DFT-PBEsol run on NdAlGe (I4₁md, No. 109) finished: E_f = -0.72 eV/atom
LAK run on gamma-CsPbI3 (Pnma) finished: volume = 50.1 Å^3/atom [measured: volume = 44.39 Å³/atom (293 K, diffraction)]